Computed values

Formula; Symmetry; Functional; Remark; Incompressibility [GPa]; experiment
ZrCuAuZn; F-43m; DFT (PBEsol); -; 145; -
CdHe2HfF6; Fm-3m; HSE06 hybrid DFT; -; 70; -
Na3LuBrCl5; P1; DFT (PBEsol); -; 21; -
InGa4As3Sb2; R3m; SevenNet-l3i5 (machine-learned potential); -; 45; -
AgCu4In; F-43m; DFT (PBEsol); -; 130; -
VPt2Ni2; C2/m; SevenNet-0 (machine-learned potential); doubtful: it relaxed to a cell whose proportions differ from the given one's by over 8%; 210; -
InGa6As5Sb2; Imm2; PET-OMat-S (machine-learned potential); -; 52; -
Cd3Hg2SeTe4; R3m; DFT (PBEsol); -; 43; -
CrSn4; Im-3m; MACE-MPA-0 (machine-learned potential); -; 48; -
Gd5ScTeO12; P1; MACE-MPA-0 (machine-learned potential); -; 132; -
In6As2Se3S; C2; r2SCAN meta-GGA; -; 64; -
ordered Cd0.75Hg0.25Pt; I4/mmm; PET-OMAD-S (machine-learned potential); -; 161; -
La3N2S; P-3m1; MACE-MPA-0 (machine-learned potential); -; 97; -
Cs3ReO4; I-42m; DFT-LDA; -; 36; -
HfOHI; R-3m; MACE-MPA-0+D3(BJ) (machine-learned potential); -; 49; -
Hf3CuAl3Si2; P-62m; MACE-MPA-0 (machine-learned potential); -; 148; -
CaPbGa2O5; Cm; DFT (PBEsol); -; 129; -
BaCaZnBi2; Cmc21; PET-OMAD-S+D3(BJ) (machine-learned potential); -; 39; -
Fr2Rb2Ag4TeSe3; Cm; PET-MAD-S 1.6+D3(BJ) (machine-learned potential); -; 28; -
BaLaCu2Bi2; P-3m1; HSE06 hybrid DFT; -; 51; -
ZrMo3S6Te2; P3m1; rVV10; -; 50; -
SrIrCoSi2; I-4m2; DFT (PBEsol); -; 107; -
GeSi3; Cmcm; DFT (PBEsol); -; 87; -
Ga3NPSb; P3m1; HSE06 hybrid DFT; -; 81; -
SrFeCoSi2; I-4m2; HISS; -; 81; -
Y2Si3; Imm2; HSE06 hybrid DFT; -; 83; -
BeCuInSe3; Cm; DFT (PBEsol); -; 67; -
HgZn5S4Te2; Cm; Stillinger-Weber (force field); -; 84; -
Sc3As2Se; Immm; DFT (PBEsol); -; 92; -
InCuHfSe3; Cmcm; PET-OMAD-S (machine-learned potential); -; 41; -
Ga2Te2Se; I4_1md; LC-ωPBE; doubtful: the cell is unstable against strain in DFT; 27; Ga2Te2Se (defect zincblende, periodic 2D vacancy structures, F-43m): bulk modulus 45 GPa (powder, 300 K, high-pressure X-ray diffraction in diamond anvil cell)
Cd7S5Te2; R3m; Stillinger-Weber (force field); -; 55; -